First-principles data

r2SCAN gives Nb2Mo2CN3 (space group P3m1) (at 4.5 GPa) a density of states within about 0.2 eV of the Fermi energy of 0.366 states/eV per atom.
PBEsol predicts that TlBiS2 (thallium bismuth sulfide) (space group R3m) has an elastic modulus C13 of 29.00 GPa, an elastic modulus C33 of 68.79 GPa, an elastic modulus C44 of 17.84 GPa, a Poisson's ratio (Voigt–Reuss–Hill average) of 0.307, a longitudinal wave velocity of the polycrystalline aggregate of 3.014 km s⁻¹ and a polycrystalline shear wave velocity of 1.591 km s⁻¹.
v2-sregTM predicts that Co2Ni3Pt3Al4 intermetallic (space group Pm) (at 5 GPa) has a density of states within about 0.4 eV of the Fermi energy of 0.661 states/eV per atom, a spin polarization near the Fermi level of -27.07 % and a maximum local spin moment of 1.524 μ_B.
In the lab, unstrained IrSn2 (Fm-3m) shows a volume of 21.22 Å³/atom (diffraction). r2SCAN gives IrSn2 (space group Fm-3m) (+0.75% biaxial strain in the (110) plane) a mean atomic volume of 21.7 Å^3/atom.
r2SCAN+D4 gives AgGaSO (space group Pc) (P1 order with 50% unlike pairs) (remark: doubtful) a 589 nm extinction coefficient of 0.176.
PET-OMat-S (machine-learned potential) predicts that CoPtCuAl5 intermetallic (space group P4mm) has a ΔE_f of -0.43 eV per atom.
PBEsol gives ZrNbO4 (zirconium niobium oxide) (space group R-3m) (+2% strain applied along the [0001] axis) a density of states within about 0.2 eV of the Fermi energy of 1.016 states/eV per atom, a strain energy of 1.405 meV/atom and a uniaxial tensile stress (negative in compression) of 2.203 GPa.
rMS-RPBEl predicts that MgTiZnGa intermetallic (space group Pmmm) has a mean atomic volume of 16.5 Å^3/atom.
mTASK gives AgCuCdSiTe4 (space group I-4) (+1.6% biaxial strain in the (001) plane) a calculated band gap of 1.15 eV.
r2SCAN+D3(BJ) predicts that GeH3BCl5PSn (space group P21/m) (at 1 GPa) has an effective mass of electrons of 1.05 m_e.
PBEsol predicts that Fe2PtNi9 intermetallic (space group Cmmm) (+1.5% strain applied along the [001] axis) has a d_max from Pt to its first coordination shell of 2.546 angstrom and a mean transverse normal strain of -0.549 %.
PBEsol gives Sr3SiN3 (space group R-3) a mean atomic volume of 17.9 Å^3/atom.
rev-vdW-DF2 predicts that MgPb3S3Se (space group R3m) has a calculated band gap of 0.30 eV.
LDA gives SnAu2H8 (space group P-1) (+1.6% uniaxial strain along [100]) (remark: doubtful: the average over energy may be far from the value at the Fermi level itself, and can even change the other way) a density of states within about 0.4 eV of the Fermi energy of 0.052 states/eV per atom.
SevenNet-0 (machine-learned potential) gives Ti4FeAu3 intermetallic (space group P4/mmm) (under biaxial strain of +0.75% in the (110) plane) a strain energy of 0.690 meV/atom and an average of the two in-plane principal stresses (tension taken as positive) of 0.902 GPa.
PBEsol predicts that YReFe4 (space group F-43m) has a mean atomic volume of 13.4 Å^3/atom.
PET-OMat-S (machine-learned potential) gives Cr3Fe intermetallic (space group Pm-3n) an incompressibility of 224 GPa.
PET-OMat-S+D3(BJ) (machine-learned potential) gives Sb2Ga2S5Se (space group C2) a mean atomic volume of 24.5 Å^3/atom.
TM predicts that CaMn2P2 (calcium manganese phosphide) (space group I4/mmm) (under biaxial strain of +0.5% in the (001) plane) has a magnetic moment of 0.48 μ_B/atom.
HSE06 gives Ge5S6 (space group C2/m) a calculated band gap of 0.00 eV.
PBEsol gives Hg2Mg3SSe4 (space group R3m) (+2.4% strain applied along the [0001] axis) a mean atomic volume of 26.8 Å^3/atom.
PBEsol gives CsPdO6Br (space group P312) (under biaxial strain of +0.75% in the (11-20) plane) a mean atomic volume of 16.6 Å^3/atom.
rev-vdW-DF2 gives BiVAs2 (bismuth vanadium arsenide) (space group R3m) a density of 8.167 g/cc, an average nearest-neighbor distance ⟨d_NN⟩ of 2.704 angstrom, a lattice parameter a of 3.300 angstrom, a lattice constant c of 26.50 angstrom and an average distance from the V site to its 3 nearest neighbors of 2.505 angstrom.
PBEsol gives Ag2In2S3Te (space group C2) a Debye temperature from elastic constants of 192.0 K.
HSE06 gives Cd4Hg2SeTe5 (space group Cm) (at 3 GPa) a calculated direct band gap of 1.014 eV.
PET-MAD-S 1.6+D3(BJ) (machine-learned potential) predicts that C6H8I4Hg2N2 (space group P-1) has a mean atomic volume of 17.7 Å^3/atom.
r2SCAN gives Pb3Zn2Te5 (space group Cm) an orientationally averaged effective hole mass (harmonic average) of 0.392 m_e.
PET-OMAD-S (machine-learned potential) gives Zr2MoGe2 (zirconium molybdenum germanide) (space group P4/mbm) a lowest q = 0 optical phonon frequency ν_opt (minus sign if imaginary) of 94.21 cm-1.
LDA predicts that Sr2ScTaO6 (strontium scandium tantalum oxide) (space group P4/mmm) (remark: doubtful) has an orientationally averaged effective hole mass (harmonic average) of 1.420 m_e.
optB86b-vdW gives PtAg3 (space group Pm-3m) (+2.4% shear strain between [001] and [110]) a density of states within about 0.2 eV of the Fermi energy of 0.276 states/eV per atom, an average Fermi velocity of 8.708 10⁵ m/s, a strain energy of 1.560 meV/atom and a tangential stress of 1.376 GPa.
r2SCAN predicts that Co2Se3 (cobalt selenide) (space group P21/m) (-0.5% strain applied along the [001] axis) has a mean atomic volume of 17.2 Å^3/atom.
BEEF-vdW predicts that Sr3V2Se7 (space group I4/mmm) (at 4.5 GPa) has a density of states within about 0.4 eV of the Fermi energy of 0.599 states/eV per atom, a spin polarization near the Fermi level of 68.67 % and a maximum local spin moment of 1.190 μ_B.